Simulation summary

NiBe3 (Pm-3m)
functional: r2SCAN
V/N: 8.4 Å^3/atom

K5NBr2 (P4/mmm), under 2 GPa
functional: PET-OMat-S (machine-learned potential)
V/N: 30.5 Å^3/atom

ordered Hf0.5Zr0.5O2 (P-4m2), -2% [100] uniaxial strain
functional: PBE
V/N: 11.3 Å^3/atom

GeSi5C5Sn (Cm)
functional: PBEsol
V/N: 12.6 Å^3/atom

Ga2InPSb2 (P3m1)
functional: PET-OMat-S (machine-learned potential)
V/N: 29.0 Å^3/atom

Li2S (Fm-3m), at 4 GPa
functional: PET-MAD-S 1.6 (machine-learned potential)
V/N: 14.1 Å^3/atom
measured: Li2S (Fm-3m) at ambient pressure: volume 15.62 Å³/atom (diffraction)

AlB4N3As2 (Cm)
functional: rev-vdW-DF2
V/N: 13.2 Å^3/atom

ordered K0.5Li0.5HO (P-4m2)
functional: RPBE+D3
V/N: 12.5 Å^3/atom

zinc-blende ZnS (F-43m), -3.6% biaxial strain in the (001) plane
functional: LDA
V/N: 18.1 Å^3/atom
measured: unstrained ZnS (F-43m): volume 19.84 Å³/atom (diffraction)

B1 GaAs
functional: GFN1-xTB (tight binding)
V/N: 19.6 Å^3/atom
measured: GaAs (F-43m): volume 22.59 Å³/atom (diffraction)

L12 PtCu3
functional: PBE
V/N: 13.0 Å^3/atom

CdCuO2 (P4/mmm)
functional: vdW-DF-C09
V/N: 11.4 Å^3/atom

Au2Ni3Sn2 (Cm)
functional: PBE
V/N: 17.0 Å^3/atom

Hg2AsF (P-6m2), +0.75% (0001) biaxial strain
functional: PET-OMat-S (machine-learned potential)
V/N: 25.0 Å^3/atom

Ca2CuO2Cl2 (I4/mmm)
functional: SevenNet-0 (machine-learned potential)
V/N: 16.6 Å^3/atom
measured: volume 15.99 Å³/atom (diffraction)

Ga4Se3S (R3m)
functional: PET-OMat-S+D3(BJ) (machine-learned potential)
V/N: 23.7 Å^3/atom

ordered HgTe0.5S0.5 (Fmmm)
functional: r2SCAN
V/N: 26.4 Å^3/atom

Cu2PbO2 (C2/c), -2.25% biaxial strain in the (001) plane
functional: PET-OMat-S (machine-learned potential)
V/N: 15.1 Å^3/atom
measured: unstrained Cu2PbO2 (C2/c): volume 15.08 Å³/atom (diffraction)

MoReTe4 (P-6m2)
functional: LDA
V/N: 24.0 Å^3/atom

orthorhombic tridymite (SiO2) (C222_1)
functional: PBE
V/N: 15.8 Å^3/atom
measured: volume 15.08 Å³/atom (diffraction)

Mo2Re2ZnAl (Cm), +3.6% (100) biaxial strain
functional: PET-OMAD-S (machine-learned potential)
V/N: 14.8 Å^3/atom

rhombohedral BaTiO3 (R3m), at 10 GPa
functional: rigid-ion Morse (force field)
remark: doubtful
V/N: 12.1 Å^3/atom
measured: BaTiO3 (R3m) at ambient pressure: volume 12.85 Å³/atom (diffraction)

TaNbO5 (P2_1/m), under 8 GPa
functional: PBEsol
V/N: 13.3 Å^3/atom

Ga2BSb3 (P3m1), under 1.5 GPa
functional: MACE-MPA-0 (machine-learned potential)
V/N: 25.1 Å^3/atom